DFT results

AlB7N8 (Imm2), under 1.5 GPa pressure by PBE+D3(BJ) → cell volume per atom 9 Å³ per atom
Pd3Ag (Cmmm) by MACE-MPA-0 (machine-learned potential) → cell volume per atom 16 Å³ per atom
HfTaCSi (R3m), biaxially strained by +2.4% in the (0001) plane by PBE → cell volume per atom 15 Å³ per atom
WSSe (P-6m2), P-6m2 order with 5% unlike pairs by PBE+D3(BJ) → cell volume per atom 19 Å³ per atom
HfSiO4 (C2/m) by PET-OMat-S (machine-learned potential) → cell volume per atom 11 Å³ per atom [experiment: HfSiO4 (I41/amd): volume = 10.73 Å³/atom (diffraction)]
Si3C2Ge (P3m1), under 2 GPa pressure by GFN1-xTB (tight binding) → cell volume per atom 15 Å³ per atom
Mg3CdZn4O8 (Pm), +1.2% biaxial strain in the (001) plane by SevenNet-0 (machine-learned potential) → cell volume per atom 13 Å³ per atom
LaN3O6 (R3m) by MACE-MPA-0 (machine-learned potential) (remark: doubtful: it relaxed to a cell whose proportions differ from the given one's by over 8%) → cell volume per atom 14 Å³ per atom
2H-MoTe2 (P63/mmc), at 0.5 GPa by r2SCAN+rVV10 → cell volume per atom 25 Å³ per atom [experiment: MoTe2 (P63/mmc) at ambient pressure: volume = 24.96 Å³/atom (diffraction)]
KNbO2S (P4mm), biaxially strained by +4.5% in the (001) plane by PBE → cell volume per atom 19 Å³ per atom
NbN (I41md) by LDA → cell volume per atom 10 Å³ per atom [experiment: NbN (Fm-3m): volume = 10.52 Å³/atom (diffraction)]
AgBiO2 (P4mm) by PBE+D3(BJ) → cell volume per atom 15 Å³ per atom
CoAg (Cmmm) by PBEsol → cell volume per atom 14 Å³ per atom
Cd5Zn2S7 (R3m) by PET-OMat-S (machine-learned potential) → cell volume per atom 24 Å³ per atom
FeCoB (Ima2), biaxially strained by -1% in the (001) plane by PET-OMat-S (machine-learned potential) → cell volume per atom 9 Å³ per atom
HfTiCl6 (P312), under 3 GPa pressure by LDA → cell volume per atom 20 Å³ per atom
B1 YAs by MACE-MPA-0 (machine-learned potential) → cell volume per atom 25 Å³ per atom [experiment: volume = 24.21 Å³/atom (diffraction)]
Sn5Ge11 (Pmm2), biaxially strained by -1.5% in the (010) plane by GFN1-xTB (tight binding) → cell volume per atom 26 Å³ per atom
Sn4Ge3Si5 (Cm), biaxially strained by +3% in the (100) plane by GFN1-xTB (tight binding) → cell volume per atom 27 Å³ per atom
InAlPSb (R3m), biaxially strained by +1% in the (0001) plane by PBEsol → cell volume per atom 28 Å³ per atom
HfZr3S8 (Amm2) by PBEsol → cell volume per atom 20 Å³ per atom
PdNiSi2 (P21/m), biaxially strained by -1% in the (001) plane by PBE → cell volume per atom 14 Å³ per atom
In4Al2P3Sb3 (Cm) by PET-OMat-S (machine-learned potential) → cell volume per atom 29 Å³ per atom
Sr2HfTiO6 (Amm2), biaxially strained by -2.4% in the (001) plane by PBEsol → cell volume per atom 13 Å³ per atom